Task: estimate the r2SCAN+rVV10 result for HfO2 (Pbcn).
Answer: G-modulus 80 GPa and Young modulus 210 GPa
When HfO2 (P21/c) is measured, the shear modulus is 109.2 GPa (powder, sonic resonance at room temperature). When HfO2 (monoclinic, P21/c) is measured, the Young's modulus is 240 GPa (298 K).

Q: What does r2SCAN give for tetragonal Ge$_4$MnNi$_{15}$ (P4/mmm, #123)?
A: The G-modulus is 98 GPa and the Young modulus is 255 GPa.

Task: estimate the r2SCAN result for orthorhombic AgInSTe (I2$_1$2$_1$2$_1$, #24).
Answer: G-modulus 14 GPa and Young modulus 38 GPa

Q: What does r2SCAN+rVV10 give for rhombohedral In$_6$S$_2$Se$_3$ (R$\bar{3}$m, #166)?
A: The G-modulus is 18 GPa and the Young modulus is 48 GPa.

Task: estimate the r2SCAN result for CaHf15O31 (P1).
Answer: G-modulus 94 GPa and Young modulus 245 GPa

Q: What does r2SCAN+rVV10 give for zinc-blende calcium selenide?
A: The G-modulus is 5 GPa and the Young modulus is 15 GPa.

Q: What does r2SCAN give for hexagonal Co$_{12}$Ho$_2$Si$_7$ (P$\bar{6}$, #174)?
A: The G-modulus is 88 GPa and the Young modulus is 226 GPa.

Task: estimate the r2SCAN result for trigonal Mn$_2$O$_6$Y (P$\bar{3}$1m, #162).
Answer: G-modulus 60 GPa and Young modulus 160 GPa

Task: estimate the r2SCAN result for AlSiSe3 (R-3).
Answer: G-modulus 18 GPa and Young modulus 44 GPa

Task: estimate the r2SCAN result for tetragonal PbSc (I4$_1$/amd, #141).
Answer: G-modulus 43 GPa and Young modulus 107 GPa

Task: estimate the r2SCAN+rVV10 result for Mg2Ga2Te2S3 (P-3m1).
Answer: G-modulus 23 GPa and Young modulus 57 GPa

Task: estimate the r2SCAN result for tetragonal AsPt$_3$Sr (P4mm, #99).
Answer: G-modulus 45 GPa and Young modulus 120 GPa